Simulation summary

compound & space group & case & method & remark & result & measured \\
\hline
tetragonal Si$_2$GeSn & P$\bar{4}$m2, #115 & -0.8% axial strain in the [110] direction & PBE & - & mean transverse strain ε$_{trans}$ 0.227 % & - \\
4H-germanium & - & - & GFN1-xTB (tight binding) & without LO-TO splitting & top zone-centre optical mode 227 1/cm & Ge (diamond, Fd-3m): highest zone-centre phonon = 300.7 cm⁻¹ (single crystal, 298 K, Raman scattering) \\
trigonal magnesium phosphide & P$\bar{3}$m1, #164 & - & HSE06 & - & theoretical smallest direct gap 2.672 eV & Mg3P2 (Ia-3): band gap = 1.6 eV (approximate value) \\
orthorhombic TiTa$_5$C$_6$ & Cmmm, #65 & under uniaxial strain of +1.5% in the [100] direction, other dimensions fixed & PBEsol & - & average nearest-neighbor distance ⟨d$_{NN}$⟩ 2.191 Å & - \\
Ti4Ru2CN & P-3m1 & - & PBEsol & - & theoretical energy gap 0.00 eV & - \\
trigonal Ga$_8$As$_7$P & P3m1, #156 & biaxial ε$_∥$ = -1.6%, (0001) plane & PET-MAD-S 1.6+D3(BJ) (machine-learned potential) & - & average volume per atom 21.6 A^3/atom & - \\
laitakarite (Bi$_4$Se$_3$) & - & - & PET-OMAD-S+D3(BJ) (machine-learned potential) & - & average volume per atom 28.0 A^3/atom & volume = 30.08 Å³/atom (diffraction) \\
monoclinic Re$_2$W$_2$Se$_7$Te & Pm, #6 & +1.5% axial strain in the [100] direction & PBE+D3(BJ) & - & density of electronic states g(E) within roughly 0.4 eV on either side of the Fermi level 0.166 states/eV per atom; E(ε) − E(0) 2.028 meV per atom; axial stress under uniaxial loading (tensile positive) 2.229 GPa & - \\
NaH & Fm-3m & +2% biaxial strain in the (001) plane, other dimensions held & PET-OMat-S (machine-learned potential) & without LO-TO splitting & top zone-centre optical mode 498 1/cm & unstrained NaH (Fm-3m): highest zone-centre phonon = 500.3 cm⁻¹ (powder, zone-centre TO phonon) \\
tetragonal CuCo$_2$ & I4/mmm, #139 & - & SevenNet-0 (machine-learned potential) & without LO-TO splitting & top zone-centre optical mode 273 1/cm & - \\
Ce2YLuO6 & P3m1 & - & SevenNet-0 (machine-learned potential) & - & average volume per atom 14.4 A^3/atom & - \\
Sc2TaNbO8 & Immm & - & MACE-MPA-0 (machine-learned potential) & - & formation energy -3.23 eV atom⁻¹ & - \\
In5GaSb6 & P3m1 & - & PET-OMat-S (machine-learned potential) & - & average volume per atom 35.5 A^3/atom & - \\
orthorhombic WVN$_2$ & Pmm2, #25 & -2.4% axial strain in the [001] direction & r2SCAN & - & distance from vanadium to the furthest atom in its first coordination sphere 2.116 Å; mean transverse strain ε$_{trans}$ 0.483 % & - \\
tetragonal SnZrBa$_2$O$_6$ & P4/mmm, #123 & - & SevenNet-0 (machine-learned potential) & - & average volume per atom 15.0 A^3/atom & - \\
InGa3As2Sb2 & P3m1 & +1.6% biaxial strain in the (0001) plane & PBE & - & lowest ω$_{opt}$(Γ) (< 0 if imaginary) 31.54 1/cm & - \\